With CHGNet 0.3.0 (machine-learned potential), we obtain for TiEuO3 (Pm-3m) (-1% [110] uniaxial strain) a volume of 12 Å³/atom. Experiment gives unstrained TiEuO3 (Pm-3m) a volume of 11.91 Å³/atom (diffraction). Calculations on AlBN2 (R3m) (-2% biaxial strain in the (0001) plane) with PET-OMat-S (machine-learned potential) yield a strain-induced change in total energy of 12.63 meV atom⁻¹ and a mean in-plane stress (negative in compression) of -12.50 GPa. Calculations on B20 MnSi with DFT (PBEsol) yield a unit cell dimension a of 4.485 Å, a density of 6.112 g/cm³ and a mean nearest-neighbour (NN) spacing of 2.268 Å. In experiments on it, a = 4.558 Å (B20, powder, 298 K, XRD Rietveld refinement) and the density is 5.85 g/cm³ (X-ray). With PW91, we obtain for Ba2HfTiSe6 (Pmm2) (remark: doubtful: it includes the strain energy of another functional's geometry) a ΔE_f of -1.6 eV/atom. With r2SCAN meta-GGA, we obtain for W2Ta5C7 (R-3m) (at p = 10 GPa) a computed energy band gap of 0.0 eV. Calculations on NbLiNCl (P-6m2) (biaxially strained by +1.6% in the (0001) plane) with r2SCAN+D3(BJ) yield a density of states within about 0.2 eV of the Fermi energy of 0.508 states/eV per atom, a strain-induced change in total energy of 7.464 meV atom⁻¹ and a mean in-plane stress (negative in compression) of 5.670 GPa. With CHGNet 0.3.0 (machine-learned potential), we obtain for PdTiGe (P-62m) (-3% [11-20] uniaxial strain) a strain-induced change in total energy of 2.680 meV atom⁻¹ and a σ_uniaxial (tensile > 0) of -1.876 GPa. With EAM (force field), we obtain for TiTaAl6 (Cmmm) (-2% biaxial strain in the (001) plane) (remark: doubtful: it relaxed to a cell whose proportions differ from the given one's by over 8%) a volume of 16 Å³/atom. Calculations on Al2GaScO6 (Pm) with DFT (PBEsol) yield a ΔE_f of -2.9 eV/atom. With PET-OMAD-S (machine-learned potential), we obtain for In2Al5P7 (R3m) a ΔE_f of -0.4 eV/atom. Calculations on marcasite-type RuSb2 (Pnnm) (-1% biaxial strain in the (001) plane) with r2SCAN meta-GGA yield a strain-induced change in total energy of 4.658 meV atom⁻¹ and a mean in-plane stress (negative in compression) of -3.458 GPa. Calculations on hcp Rh (-0.5% [0001] uniaxial strain) with GFN1-xTB (tight binding) yield a strain-induced change in total energy of 0.221 meV atom⁻¹ and a σ_uniaxial (tensile > 0) of -0.655 GPa.